First-principles data

Ba2HgZnO4 [P4/mmm], -2% biaxial strain in the (001) plane | PBE+D3 | volume: 18.3 Å³ per atom
2H-aluminum monophosphide, ε = +2% along [1-100], all other strain components zero | BLYP | energy relative to the unstrained cell: 3.758 meV/atom | uniaxial stress, positive in tension: 2.681 GPa
GeSi$_2$N$_4$ [Cc], biaxially strained by +2% in the (001) plane | GGA-PBEsol | mean electron mass: 0.39 electron masses
Co4Ni3Cu [Pmmm] | PET-OMat-S (machine-learned potential) | lowest optical phonon at the zone centre (negative if imaginary): 148.3 cm⁻¹
Ca$_6$PBiCl$_6$ [P4/mmm] | PET-OMAD-S (machine-learned potential) | shear modulus (Hill average): 24.15 GPa | Young's modulus (Hill average): 59.69 GPa | elastic constant C11: 89.67 GPa | elastic constant C12: 11.55 GPa | elastic constant C13: 11.91 GPa | elastic constant C33: 89.02 GPa
Ba2LiScO4 [P4/mmm] | GGA-PBEsol | volume: 16.9 Å³ per atom
GaAlNSb [Pmm2] | RPBE | density of states within about 0.2 eV of the Fermi level: 0.296 states/eV per atom | mean Fermi velocity: 7.696 10⁵ m/s
B2 YAu [Pm-3m] | CHGNet 0.3.0 (machine-learned potential) | volume: 23.6 Å³ per atom [measured: volume = 22.54 Å³/atom (diffraction)]
ordered Sn$_{0.5}$Ge$_{0.5}$S$_2$ [Cmmm] | GGA-PBEsol (remark: doubtful: it includes the strain energy of another functional's geometry) | energy of formation: -0.15 eV per atom
MnRhLi$_2$ [Fm-3m], pressure: 3 GPa | DFT-LDA | net moment: 1.12 μB per atom
InGa3O6 [Cm] | vdW-DF2 (remark: doubtful) | hole mass (harmonic mean over directions): 3.810 m_e
BaAl$_2$SnO$_6$ [P4/mmm] | GGA-PBE | density of states within about 0.2 eV of the Fermi level: 0.255 states/eV per atom
A-type europium sesquioxide | DFT-LDA | net moment: 2.40 μB per atom
ScIn2AlO6 [R3], R3 order with 100% unlike pairs | GGA-PBEsol | volume: 11.2 Å³ per atom
KI [Fm-3m], at 6 GPa | SCAN | calculated band gap: 4.79 eV [measured: KI (B1 (NaCl-type), Fm-3m) at ambient pressure: band gap = 6.2 eV]
ZrTi$_6$PtSi$_8$ [Pm], +2.25% [001] uniaxial strain | r2SCAN meta-GGA | lattice constant a: 4.998 Å | lattice constant b: 3.653 Å | lattice constant c: 13.41 Å | density: 5.414 g/cm³ | mean distance to the nearest neighbour: 2.484 Å | shortest distance from Si to its first shell of neighbours: 2.393 Å
Ir4Cd [R-3m], +1.5% biaxial strain in the (0001) plane | GGA-PBEsol | density of states within about 0.2 eV of the Fermi level: 0.923 states/eV per atom | energy relative to the unstrained cell: 12.47 meV/atom | mean in-plane stress, positive in tension: 8.714 GPa
copper antimony disulphide (CuSbS$_2$) [R3m], pressure: 8 GPa | r2SCAN meta-GGA | lattice constant a: 3.475 Å | lattice constant c: 22.23 Å | density: 5.345 g/cm³ | mean distance to the nearest neighbour: 2.284 Å | shortest distance from Sb to its first shell of neighbours: 2.657 Å | longest distance from Sb to its first shell of neighbours: 2.714 Å [measured: CuSbS2 (chalcostibite, Pnma) at ambient pressure: density = 4.95 g/cm³]
Heusler Co$_2$FeGe [Fm-3m] | GGA-PBEsol | energy of formation: -0.19 eV per atom [measured: formation enthalpy = -46 kJ/mol (give or take 0.022, at 298 K, by direct synthesis calorimetry)]
CrB-type strontium monosilicide | GGA-PBE | lattice constant a: 4.811 Å | lattice constant b: 11.39 Å | lattice constant c: 4.047 Å | density: 3.466 g/cm³ | mean distance to the nearest neighbour: 2.876 Å | shortest distance from Sr to its first shell of neighbours: 3.259 Å [measured: a = 4.83, b = 11.33, c = 4.04 Å (diffraction, on the paper's own axes), density = 3.39 g/cm³ (CrB type (CaSi isotype), single crystal)]
KScTi2O6 [Fm-3m] | GW (G0W0 from PBE) | calculated smallest direct gap: 2.384 eV
MgZn5O6 [Cm], -3.6% biaxial strain in the (001) plane, other dimensions held | GGA-PBE | mean electron mass: 0.20 electron masses
magnesium tin nitride (MgSnN$_2$) [R3m] | SevenNet-0+D3(BJ) (machine-learned potential) | lowest optical phonon at the zone centre (negative if imaginary): 130.5 cm⁻¹
KLaTi2O6 [P4/mmm], +3.6% shear strain between [100] and [001] | PBE0 | calculated smallest direct gap: 4.243 eV